Fe1 Ga2 Mn1 (Fm-3m), on the lattice of MnFeAl2 / DFT-HSE06 / net magnetic moment μ 1.60 Bohr magnetons per atom
CrB-type manganese monoboride / DFT-HSE06 / net magnetic moment μ 1.47 Bohr magnetons per atom [lab value: saturation moment per atom = 0.77 μB (10 K, vibrating-sample magnetometry)]
L12 CrPt3, +1.5% biaxial strain in the (110) plane / MS2 / net magnetic moment μ 0.68 Bohr magnetons per atom [lab value: unstrained Cr0.25Pt0.75 (Pm-3m): saturation moment per atom = 0.63 μB (spontaneous magnetization)]
Gd1 O2 Sc1 (R-3m), on the lattice of LuScO2 / LDA+U / net magnetic moment μ 1.75 Bohr magnetons per atom